We ran HSEsol on Y2PdAuAl4 (Amm2) and found that its computed bandgap is 0.00 eV. We ran vdW-DF3-opt1 on Cs2AuAs (Cmcm) (biaxially strained by -0.75% in the (001) plane) and found that its computed bandgap is 0.82 eV. Experimentally, MgTe (F-43m) has a band gap of 3.5 eV (quoted in the Experimental column of Table 1). We ran B3LYP on MgTe (F-43m) and found that its computed bandgap is 3.67 eV. When BeZnS2 (P-4m2) (+3% uniaxial strain along [001]) is calculated with DFT-HSE06, the computed bandgap is 4.02 eV. We ran BLYP on InAl2BN4 (P-42m) (uniaxially strained by +1.2% along [001]) and found that its computed bandgap is 2.27 eV. When NaAgF2 (P63/mmc) is calculated with r²SCANh, the computed bandgap is 2.99 eV. We ran DFT-HSE06 on MgZn3Se4 (P-43m) (on the lattice of MgZn3S4) and found that its computed bandgap is 3.27 eV. We ran DD-RSH-CAM on Rb6OTe2 (P-3m1) (with the lattice vectors of Cs6OTe2) and found that its computed bandgap is 3.10 eV. When MgZrRuRh (F-43m) is calculated with DFT (LDA), the computed bandgap is 0.00 eV. When FrCs3Br4 (Cmmm) (biaxially strained by -2.25% in the (010) plane) is calculated with r²SCAN+D3(BJ)-ATM, the computed bandgap is 4.84 eV. Measurements on AgAlSe2 (I-42d) find a band gap of 2.55 eV. When AgAlSe2 (P-4m2) is calculated with DSH, the computed bandgap is 2.35 eV. We ran DFT-HSE06 on HfZr2Pt3Zn3 (Amm2) and found that its computed bandgap is 0.00 eV. We ran DFT-r2SCAN on SrZnCu2As2 (P-3m1) and found that its computed bandgap is 0.00 eV. We ran HISS on ZrTaSi (I4/mmm) and found that its computed bandgap is 0.00 eV. We ran DFT-r2SCAN on V2WRu (Fm-3m) (at 3 GPa) and found that its computed bandgap is 0.00 eV. We ran r²SCANh on SrSn2N2 (R-3m) (with the lattice vectors of CaSn2N2) and found that its computed bandgap is 1.56 eV.